Calculated properties

At the evGW0 level, SnTe (tin telluride) (space group Pnma) shows a calculated electronic band gap of 0.64 eV. When SnTe (NaCl type, Fm-3m) is measured, the band gap is 0.18 eV (300 K).

At the DFT (r2SCAN) level, Ti₃GaN (space group Cmcm) shows a G of 114 GPa and a Young's modulus (Y) of 279 GPa.

According to r2SCAN+rVV10, alpha-titanium(101̄0) has a vacuum work function of 3.95 eV. In experiments on Ti (P63/mmc), the work function is 4.3 eV (typical literature value).

At the DFT (r2SCAN) level, Cu₂₁Ag₁₉ (space group P1) shows a calculated density of 9.80 g/cm^3, an energy relative to the most stable decomposition products of 120 meV atom⁻¹, a cohesive energy per atom of 3.29 eV atom⁻¹ and a total density of states (TDOS) at EF of 0.26 per eV per atom.

According to hybrid DFT (HSE06), KCu₂VSe₄ (space group Ama2) has a calculated smallest valence-to-conduction band separation at the same k-point of 1.79 eV and a calculated band-gap energy (incl. SOC) of 1.74 eV.

According to DFT (r2SCAN), LaPdIn₂(112) (space group Cmcm) has a vacuum work function of 3.67 eV.

According to the study of a defect (r2SCAN, against HSE06's band edges), Fᵢ in FeGeSi₃₀ (space group P1) has an E_f(defect) at EF = (EV + EC)/2 for the most favorable chemical potentials of 2.05 eV and an energy to form the interstitial from its elemental reservoir at a mid-gap Fermi level of -2.17 eV.

At the DFT (r2SCAN) level, Sc₂Sn₃O₉ (space group P6₃/mcm) shows a net magnetization of 0.00 μB/atom.

At the DFT (r2SCAN) level, CaFe₄O₆ (space group Cmcm) shows a G of 76 GPa and a Young's modulus (Y) of 199 GPa.

According to r2SCAN+rVV10, chalcopyrite magnesium germanium phosphide has a calculated density of 3.01 g/cm^3, an energy relative to the most stable decomposition products of 11 meV atom⁻¹ and a cohesive energy per atom of 3.63 eV atom⁻¹. As measured, MgGeP2 (sphalerite, F-43m) has a density of 2.92 g/cm³ (298 K, X-ray).

At the DFT (PBEsol) level, V₂IrB₂(110) (space group Pnnm) shows a vacuum work function of 4.50 eV.

According to hybrid DFT (HSE06), Rb₂Tl₂PbO₆ (space group C2/m) has a calculated electronic band gap of 2.16 eV.

According to DFT (r2SCAN), V_Se× in Rb₂Bi₄Se₇ (space group P2₁/m) (Se-rich) has an E_f of 1.87 eV.

At the rev-vdW-DF2 level, trigonal platinum dibismuthide (space group P31m) shows a mean atomic volume of 26.4 Å^3/atom. As measured, PtBi2 (Pa-3) has a volume of 25.09 Å³/atom (diffraction).

According to DFT (PBEsol), Zr₂Ni₃Si(101̄2) (space group P6₃/mmc) (no spin) has a vacuum work function of 3.48 eV.

At the r2SCAN+rVV10 level, Hg₇Cd₈OsTe₈S₈ (space group P1) shows a mean atomic volume of 29.0 Å^3/atom.

According to DFT (r2SCAN), AlTa₁₁N₁₂(112̄0) (space group R32) has a surface energy γ of 2.42 J/m2.

According to DFT (r2SCAN), CsPt (space group P63/mmc) has a mean atomic volume of 36.8 Å^3/atom.

According to DFT (r2SCAN), the (112) surface of La2Zn7Al (space group P-4m2) (remark: on (112), N next to La and Zn, H to Al, La and Zn) has an energy of dissociatively adsorbed NH₃ with adjacent fragments, using the r²SCAN functional of -1.19 eV.

At the hybrid DFT (HSE06) level, RbVO₃ (rubidium metavanadate) (space group Pbcm) shows a calculated electronic band gap of 4.69 eV. When RbVO3 (Pbcm) is measured, the band gap is 3.1 eV (powder, 295 K, diffuse reflectance).

At the DFT (r2SCAN) level, Hg₇Cd₄ (space group P6̄m2) shows a net magnetization of 0.00 μB/atom.

According to r2SCAN+rVV10, Zr₆C₂N (space group P4₂/mnm) has a Wulff shape elongation of 1.17, a flatness of the equilibrium crystal shape of 1, a surface area fraction of the dominant form on the equilibrium crystal shape of 42 %, a weighted surface energy γ̄ (Wulff shape) of 2.33 J/m2, a 5 nm particle formation energy of -0.640 eV atom⁻¹ and a sphericity Ψ of the equilibrium particle shape of 0.96.

According to DFT (r2SCAN), Sc₆WO₁₂ (space group R3̄) has a net magnetization of 0.00 μB/atom.

According to hybrid DFT (HSE06), K₂AgAs (space group Cmcm) has a calculated smallest valence-to-conduction band separation at the same k-point of 1.97 eV and a calculated band-gap energy (incl. SOC) of 1.80 eV.